Computed values

Within r²SCAN+rVV10, FrRb3Na2Bi2 in P3m1 is found to have an electrons per atom (filled shells, Rb 4p) of 6.0, a band centre from the valence band top (filled shells, Rb 4p) of -12.27 eV, an electrons per atom (filled shells, Bi 6s) of 1.8, a band centre from the valence band top (filled shells, Bi 6s) of -9.15 eV, an electrons per atom (filled shells, Bi 6p) of 4.7 and a band centre from the valence band top (filled shells, Bi 6p) of -0.47 eV.
Sc4SiAsTe2 in P2/m was studied in r2SCAN (remark: metallic, and in good metals electrons carry most of the heat), where its bulk over shear modulus equals 1.52, its longitudinal sound speed equals 5.41 km/s, its transverse sound speed equals 3.20 km/s, its mean sound speed equals 3.55 km/s, its Debye temperature equals 371 K and its minimum lattice thermal conductivity equals 0.81 W/(m K).
Within r2SCAN, La₃Ni₇Pd₂ in R3̄m is found to have a states at the Fermi level per eV per atom of its element (La 5d) of 0.41, a states at the Fermi level per eV per atom of its element (La 4f) of 0.038, a states at the Fermi level per eV per atom of its element (Ni 3d) of 0.79 and a states at the Fermi level per eV per atom of its element (Pd 4d) of 0.19.
Fe2CoSn in F-43m was studied in r2SCAN, where its sizes of spin moments (with spin-orbit coupling, Co) equals 1.45 μB and its net spin moment (with spin-orbit coupling) equals 6.41 μB per formula unit.
AgPdCl₂F₄ in P1̄ was studied in r2SCAN, where its magnetic moment equals 0.12 μB per atom.
Rh₆IrPt in P4/mmm was studied in r2SCAN, where its states at the Fermi level per eV per atom of its element (Rh 4d) equals 1.18, its states at the Fermi level per eV per atom of its element (Ir 5d) equals 0.92 and its states at the Fermi level per eV per atom of its element (Pt 5d) equals 0.87.
Within r2SCAN, Tm2Fe12P7 in P-6 is found to have a mean Bader basin volume (Tm) of 13.4 Å³, a mean Bader basin volume (Fe) of 10.5 Å³ and a mean Bader basin volume (P) of 15.2 Å³.
Within r2SCAN, SrLaAu₄ in Immm is found to have a mean Bader basin volume (Sr) of 18.7 Å³, a mean Bader basin volume (La) of 22.0 Å³ and a mean Bader basin volume (Au) of 27.2 Å³.
KNdTe4 in P4/nbm was studied in HSE06 (remark: 4f levels left out), where its calculated least direct gap equals 1.57 eV, its calculated band gap with spin-orbit coupling equals 0.72 eV and its calculated least direct gap with spin-orbit coupling equals 1.50 eV.
Ti₃Zn₂Ga in Cmmm was studied in r2SCAN, where its states at the Fermi level per eV per atom of its element (Ti 3d) equals 0.68, its states at the Fermi level per eV per atom of its element (Zn 3d) equals 0.012, its states at the Fermi level per eV per atom of its element (Ga 4s) equals 0.006 and its states at the Fermi level per eV per atom of its element (Ga 4p) equals 0.20.
Within r2SCAN, ScHfNiCu in F4̄3m is found to have a mean Bader basin volume (Sc) of 10.7 Å³, a mean Bader basin volume (Hf) of 15.4 Å³, a mean Bader basin volume (Ni) of 20.0 Å³ and a mean Bader basin volume (Cu) of 18.8 Å³.
Within r2SCAN, Na₂HfReO₆ in I4/m is found to have a mean Bader basin volume (Na) of 8.4 Å³, a mean Bader basin volume (Hf) of 9.9 Å³, a mean Bader basin volume (Re) of 9.1 Å³ and a mean Bader basin volume (O) of 13.9 Å³.
Rh2TiSn in I4/mmm was studied in r2SCAN, where its states at Fermi level with spin-orbit coupling equals 0.36 per eV per atom.
Within r2SCAN, La₂CuZn₂ in C2/m is found to have a formation energy of -0.29 eV per atom.
Measurements on BiCdO2Br (alloy, I4/mmm) find a band gap of 2.76 eV (nanostructure, diffuse reflectance). BiCdO₂Br in P2₁/m was studied in HSE06, where its calculated least direct gap equals 3.90 eV, its calculated band gap with spin-orbit coupling equals 3.52 eV and its calculated least direct gap with spin-orbit coupling equals 3.74 eV.
Within r²SCAN+rVV10, RbK₃Np₂Se₆ in C2/m is found to have an electrons per atom (filled shells, Rb 4p) of 6.0, a band centre from the valence band top (filled shells, Rb 4p) of -9.89 eV, an electrons per atom (filled shells, K 3p) of 6.0, a band centre from the valence band top (filled shells, K 3p) of -13.43 eV, an electrons per atom (filled shells, Np 6d) of 2.3 and an electrons per atom (filled shells, Np 5f) of 3.9.